DFT results

Ni4InSn7 [P-43m] | DFT (r2SCAN) | theoretical band gap E<sub>g</sub> 0.00 eV
BaRhGeSi<sub>2</sub> [I4mm] | DFT (r2SCAN) | mean atomic volume 20.0 Å^3/atom
YSc<sub>2</sub>In<sub>3</sub>S<sub>6</sub> [C2/m] | r²SCAN+rVV10 | mean atomic volume 23.3 Å^3/atom
Ba2Ag2AsSb [P-6m2] | r²SCAN+SOC | E<sub>form</sub> -0.93 eV/atom
Ce2N2Se [P-3m1], -1% biaxial strain in the (0001) plane | hybrid DFT (HSE06) | theoretical direct gap E<sub>g</sub>,dir 1.964 eV | energy difference ΔE with respect to the unstrained lattice 2.571 meV/atom | direction-averaged in-plane stress σ<sub>ip</sub> (positive for tension) -2.313 GPa
ordered CdSnP<sub>1.5</sub>Sb<sub>0.5</sub> [C2], +4.5% (010) biaxial strain | PET-OMat-S (machine-learned potential) | mean atomic volume 29.5 Å^3/atom
Ag<sub>2</sub>SrO<sub>2</sub> [C2/c] | DFT (r2SCAN) (remark: doubtful) | conduction-band effective mass 0.87 mₑ
MgCd2Cl6 [C2/m] | rVV10 | theoretical band gap E<sub>g</sub> 3.35 eV
Zr<sub>2</sub>VSi<sub>2</sub> [P4/mbm] | SevenNet-0 (machine-learned potential) | lowest zone-centre optic mode frequency (negative when imaginary) 85.98 1/cm
ordered Cd<sub>0.8</sub>Mg<sub>0.2</sub>S<sub>0.8</sub>Se<sub>0.2</sub> [R3m] | DFT (r2SCAN) | static dielectric constant ε<sub>0</sub> 8.6
K<sub>2</sub>PbBi<sub>2</sub> [Ibam] | vdW-DF2 | N(E) within ~0.4 eV of E<sub>F</sub> 0.819 states/eV per atom
VCo<sub>3</sub>Al<sub>2</sub> [P4/mmm], +2.4% axial strain in the [001] direction | PET-OMat-S (machine-learned potential) (remark: without LO-TO splitting) | highest Γ-point phonon frequency 356 1/cm
ordered MgCuAs<sub>0.75</sub>P<sub>0.25</sub> [I4mm] | DFT-PBEsol | E<sub>form</sub> -0.38 eV/atom
C11b Cr<sub>2</sub>Al [I4/mmm], +1.6% (110) biaxial strain | DFT (r2SCAN) | unit cell dimension a 2.939 Å | c-axis length 8.777 Å | density 5.741 g/cm^3 | avg. NN distance r<sub>NN</sub> 2.434 Å | shortest Al nearest-neighbour distance 2.620 Å | maximum distance from Al to its first-shell neighbors 2.939 Å; vs experiment: unstrained Cr2Al (C11, I4/mmm): a = 3, c = 8.63 Å; unstrained Cr2Al (I4/mmm): density 5.633 g/cm³ (X-ray)
A15 Fe [Pm-3n], +2.4% biaxial strain in the (001) plane | hybrid DFT (HSE06) | mean atomic volume 13.2 Å^3/atom; vs experiment: unstrained Fe (Im-3m): volume 11.70 Å³/atom (8 K, diffraction)
YCuGe [P6<sub>3</sub>mc] | DFT-PBEsol | E<sub>form</sub> -0.74 eV/atom